Computed values

* Ca3Te2Se (space group Immm): r2SCAN and r2SCAN+rVV10 static dielectric constant κ 11.7
* Al1 In2 O6 Sc1 (space group R3, #146): r2SCAN static dielectric constant κ 14.2
* H6 Li1 N3 Sn1 (space group P2_1/c, #14): r2SCAN and r2SCAN+rVV10 static dielectric constant κ 4.8
* layered antiperovskite Li7O2Br3 (space group I4/mmm, #139): r2SCAN static dielectric constant κ 12.2
* CuFeS2 (space group I-42d): r2SCAN and HSE06 static dielectric constant κ 13.1
* tetragonal inverse spinel zinc germanate: r2SCAN static dielectric constant κ 11.0 [observed: Zn2GeO4 (R-3): static permittivity = 7.02 (polycrystal, infrared dispersion analysis)]
* ordered Sr0.5Ca0.5O2 (space group C2/m, #12): r2SCAN static dielectric constant κ 11.4
* kyanite (Al2SiO5) (space group P-1): r2SCAN static dielectric constant κ 8.1 [observed: static permittivity = 7.8 (kyanite)]
* B2 O4 Pd1 (space group I-42d, #122): r2SCAN static dielectric constant κ 6.4
* Ca1 Cl18 Cs2 Ta6 (space group R-3, #148): r2SCAN static dielectric constant κ 6.6
* Al3 Cs2 F12 Li1 (space group R-3m, #166): r2SCAN static dielectric constant κ 7.3
* La2 Sc1 Se6 Y1 (space group P2_1/c, #14): r2SCAN and r2SCAN+rVV10 static dielectric constant κ 20.2
* Ba3 Lu2 O6 (space group I4/mmm, #139): r2SCAN static dielectric constant κ 22.7
* Cs2FeO4 (cesium ferrate) (space group Pnma, #62): r2SCAN+U and HSE06 static dielectric constant κ 7.3
* Pd1 Ru1 Sb2 Zr2 (space group I-42d, #122): r2SCAN static dielectric constant κ 24.1
* MgAu(SeO3)2 (space group C2/m): r2SCAN and HSE06 static dielectric constant κ 6.9
* Ba2 Mg1 O3 (space group C2/c, #15): r2SCAN static dielectric constant κ 18.5
* Ca4 Co1 O14 Si4 Zn1 (space group P-4, #81): r2SCAN+U and HSE06 static dielectric constant κ 11.0
* Al1 Ba1 Bi1 O4 (space group P2_1/m, #11): r2SCAN static dielectric constant κ 12.4
* C2H10N2Nd2O16S4 (space group P-1, #2): r2SCAN and r2SCAN+rVV10 static dielectric constant κ 7.0
* Sb2 Zn1 (space group P2_1/c, #14): r2SCAN and r2SCAN+rVV10 static dielectric constant κ 14.9
* F6 K1 Rb2 Y1 (space group P2_1/c, #14): r2SCAN static dielectric constant κ 7.6
* La1 O6 Sb1 Ti1 (space group P-31c, #163): r2SCAN static dielectric constant κ 21.9
* Cs1 Ho1 Se3 Zn1 (space group Cmcm, #63): r2SCAN and r2SCAN+rVV10 static dielectric constant κ 10.4
* Mg1 Mo1 O6 Sc2 (space group P1, #1): r2SCAN+U and HSE06 static dielectric constant κ 16.0
* Ca1 Cu2 F6 (space group C2/m, #12): r2SCAN and HSE06 static dielectric constant κ 7.5
* C3H5CdNO2S (space group P212121): r2SCAN and r2SCAN+rVV10 static dielectric constant κ 7.9
* Ba3 In1 La1 S6 (space group R-3c, #167): r2SCAN and r2SCAN+rVV10 static dielectric constant κ 14.9
* wurtzite ZnS (space group P63mc): r2SCAN static dielectric constant κ 8.4 [observed: ZnS (F-43m): static permittivity = 8.32 (experimental value quoted from earlier work)]
* SrCaCoF6 (space group P-31c): r2SCAN+U and HSE06 static dielectric constant κ 8.1
* B2 Ba2 Cu1 O6 (space group C2/m, #12): r2SCAN and HSE06 static dielectric constant κ 9.0
* As4 Ga4 Hg1 Se1 (space group R3m, #160): r2SCAN and r2SCAN+rVV10 static dielectric constant κ 15.5